Crystal & Space group & Method & Remark & Highest zone-center phonon frequency [cm⁻¹] & experiment \\
\hline
Ti4MoPd & P4/mmm & EAM (force field) & without LO-TO splitting & 262 & - \\
Mg$_2$SiO$_4$ & P$\bar{3}$m1, no. 164 & PBEsol & without LO-TO splitting & 962 & Mg2SiO4 (Fd-3m): highest zone-centre phonon 834 cm⁻¹ (Raman) \\